Simulation summary

We ran HSE on ordered Ba₀.₈Sr₀.₂O [I4/m, #87] and found that its calculated electronic band gap is 3.47 eV.
We ran EAM (force field) on Ag₈Fe [I4/mmm, #139] (remark: not the ground state) and found that its single-crystal elastic constant C44 is 54.89 GPa, its Poisson's ratio (Voigt–Reuss–Hill average) is 0.355, its vL (polycrystal) is 4.025 km s⁻¹, its transverse elastic wave velocity in the polycrystal is 1.910 km s⁻¹ and its θD from elastic constants is 250.8 K.
When TiRhPdGa [F-43m] is calculated with GGA-PBEsol, the average DOS within approximately ±0.2 eV of the Fermi level is 0.872 states/eV per atom and the Fermi-surface average of vF is 2.683 10⁵ m/s.
When rock-salt cerium monosulfide is calculated with HSE, the volume is 21.8 Å3/atom. In experiments on it, the volume is 24.11 Å³/atom (diffraction).
We ran SevenNet-0 (machine-learned potential) on FeAu₈ [I4/mmm, #139] and found that its volume is 17.6 Å3/atom.
When CoAlGe [P4/nmm] is calculated with vdW-DF3-opt2, the calculated electronic band gap is 0.00 eV.
When Fe4PtCo3 [C2/m] is calculated with SevenNet-0 (machine-learned potential), the ΔEf is -0.10 eV/atom.
When TiTa₂C [Cmmm, #65] (with the lattice vectors of ZrTa₂C) is calculated with r²SCAN, the mean nearest-neighbour distance is 2.208 Å and the mean bond length between the Ti site and its 2 nearest neighbours is 2.419 Å.
When La3Te4 [R-3m] is calculated with r2SCAN+rVV10, the average DOS within approximately ±0.2 eV of the Fermi level is 0.344 states/eV per atom, the Voigt–Reuss–Hill shear modulus is 12.70 GPa, the Hill-averaged Young's modulus is 33.15 GPa, the single-crystal elastic constant C11 is 57.17 GPa, the single-crystal elastic constant C12 is 19.08 GPa and the single-crystal elastic constant C13 is 17.86 GPa.
We ran r2SCAN+D3(BJ) on HfTeHI [R3m] (+6.75% shear strain between [1-100] and [0001]) and found that its hole effective mass mh* harmonically averaged over directions is 0.585 m0, its E_strained − E_unstrained is 3.944 meV per atom and its τ_shear is 0.889 GPa.
We ran r²SCAN on SrCa₂TeN₄ [Pmn2₁, #31] and found that its effective mass of electrons is 0.36 m0.
When PbSiC2 [Pmm2] (at 1 GPa) is calculated with rev-vdW-DF2, the average DOS within approximately ±0.2 eV of the Fermi level is 0.339 states/eV per atom.
We ran HSE on Ba₂ReNiO₆ [Fm3̄m, #225] (with the lattice vectors of Ba₂UNiO₆) and found that its net spin moment is 0.30 μB per atom. In the lab, unstrained Ba2ReNiO6 (Fm-3m) shows a saturation moment per atom of 0.1 μB.
When Be₃HgS₄ [P4̄3m, #215] is calculated with HSE, the min. optical phonon freq. at Γ (imag. as negative) is 91.13 cm-1.
When aluminum arsenate [P1, #1] is calculated with SCAN (remark: doubtful: it includes the strain energy of another functional's geometry), the ΔEf is -2.05 eV/atom. As measured, AlAsO4 (P3121) has a formation enthalpy of -1431.1 kJ/mol (298.15 K).
We ran HSE on TiIr₂Ga [I4/mmm, #139] (ε = -3% along [001], all other strain components zero) and found that its average DOS within approximately ±0.2 eV of the Fermi level is 0.185 states/eV per atom, its Fermi-surface average of vF is 8.990 10⁵ m/s, its E_strained − E_unstrained is 17.27 meV per atom and its axial stress under uniaxial loading (tensile positive) is -13.37 GPa.
When NiAuAl₄ [P3m1, #156] (with the lattice vectors of NiCuAl₄) is calculated with SCAN (remark: doubtful), the average DOS within approximately ±0.2 eV of the Fermi level is 0.282 states/eV per atom.
When Rb₂AgRhCl₆ [Fm3̄m, #225] is calculated with ωB97X, the calculated direct gap Eg,dir is 7.612 eV.
When NpN2 [Fm-3m] is calculated with r²SCAN, the average DOS within approximately ±0.2 eV of the Fermi level is 0.815 states/eV per atom, the Fermi-surface average of vF is 1.966 10⁵ m/s, the spin polarisation of the electronic states near the Fermi level is 100 %, the Voigt–Reuss–Hill shear modulus is 107.8 GPa, the Hill-averaged Young's modulus is 280.5 GPa and the single-crystal elastic constant C11 is 484.2 GPa.
We ran PET-OMat-S (machine-learned potential) on ZnSn₂HgSe₄ [P2/m, #10] and found that its volume is 24.8 Å3/atom.
When In7GaSe4S4 [P3m1] (+3% biaxial strain in the (0001) plane) is calculated with PET-MAD-S 1.6+D3(BJ) (machine-learned potential), the E_strained − E_unstrained is 13.27 meV per atom and the mean biaxial stress (tension positive) is 2.461 GPa.
When BaMn₂Si₂ [I4/mmm, #139] is calculated with r2SCAN-L, the average DOS within approximately ±0.2 eV of the Fermi level is 0.495 states/eV per atom and the maximum spin magnetic moment on a single atom is 2.923 μ_B.
When C₃H₉ClSi [P2₁/m, #11] is calculated with r2SCANh, the calculated direct gap Eg,dir is 7.127 eV.
We ran HSE on Zn₃S₂Te [P6₃mc, #186] and found that its calculated direct gap Eg,dir is 1.306 eV.
When Mn₂Pt₃ [I4/mmm, #139] is calculated with optB88-vdW (remark: not the ground state), the average DOS within approximately ±0.2 eV of the Fermi level is 0.681 states/eV per atom, the spin polarisation of the electronic states near the Fermi level is 16.92 % and the maximum spin magnetic moment on a single atom is 3.770 μ_B.
When IrRhSi₂ [P2₁/m, #11] (biaxially strained by -1% in the (010) plane) is calculated with SCAN, the calculated electronic band gap is 0.00 eV.
We ran HSE06+D3(BJ) on HfSnS₂Te₂ [P3̄m1, #164] and found that its average DOS within approximately ±0.2 eV of the Fermi level is 0.135 states/eV per atom.
We ran r²SCAN on SrAg₂SnS₃Se [P1, #1] (under uniaxial strain of -1.5% in the [010] direction) and found that its calculated electronic band gap is 0.49 eV.
We ran rev-vdW-DF2 on AuHSe [P1̄, #2] (remark: without LO-TO splitting) and found that its highest Γ-point phonon frequency is 4207 cm-1.
When Cs₄K₂SbP [P6̄m2, #187] is calculated with HSE, the effective mass of electrons is 0.20 m0.
We ran revTPSS on CrRu₂ [C2/m, #12] and found that its calculated electronic band gap is 0.00 eV.
We ran PET-OMat-S (machine-learned potential) on TiScBr₆ [R3̄, #148] (remark: without LO-TO splitting) and found that its highest Γ-point phonon frequency is 240 cm-1.